Simulation summary

trigonal palladium ruthenium germanide PdRu7Ge4 in P-3m1 by HSE06 => magnetization M 0.2 μB per atom
rhombohedral manganese chromium iron silicide Mn3Cr5Fe3Si5 in R3m by r2SCAN (remark: doubtful) => magnetization M 1.0 μB per atom
1T-VSe2 in P-3m1 by r2SCAN+D3(BJ) => magnetization M 0.4 μB per atom
trigonal Co-Ag-Cu compound CoAg4Cu3 in P3m1, biaxially strained by +1.5% in the (10-10) plane by r2SCAN => magnetization M 0.2 μB per atom
rhombohedral Au-Co-Sn compound Au3CoSn3 in R-3 by PBEsol => magnetization M 0.2 μB per atom
ReSn3S6Se2 in Pm by rev-vdW-DF2 => magnetization M 0.1 μB per atom
CoPt2Cu3 in Pmmm by LDA => magnetization M 0.4 μB per atom
Fe3Sn2 in R-3m by MS0 => magnetization M 1.3 μB per atom; vs experiment: net moment 1.18 μB/atom (roughly, at 5 K)